Calculated properties

r²SCAN gives KFeIO6 in P312 a volume of 14.5 Å³/atom. r²SCAN gives Ni2Sc2Si in Cmce a volume of 15.3 Å³/atom. GGA-PBE predicts that quartz-type BAsO4 has a volume of 10.8 Å³/atom. Experiment gives it a volume of 10.25 Å³/atom (diffraction). r²SCAN predicts that LaRu3Si2 in Cccm has a volume of 16.5 Å³/atom. Measurements on LaRu3Si2 (P63/m) find a volume of 16.55 Å³/atom (diffraction). r²SCAN gives NiMoB in Pnma a volume of 10.2 Å³/atom. r²SCAN predicts that NbAgSr2O6 in P2_1/c has a volume of 13.4 Å³/atom. r²SCAN gives CoMn4B2P in I4/mcm a volume of 10.2 Å³/atom. r²SCAN gives AgTe3 in Im-3m a volume of 28.6 Å³/atom. In experiments on AgTe3 (R3m), the volume is 28.44 Å³/atom (diffraction). HSEsol predicts that CsSnSb in P63mc has a volume of 39.9 Å³/atom. HSE gives BiCs3 in Fm-3m a volume of 52.2 Å³/atom. r²SCAN gives Os3Ru3Pa2B4 in P6/mmm a volume of 13.2 Å³/atom. r2SCANh gives Ga4CaN4 in P-3m1 a volume of 12.4 Å³/atom.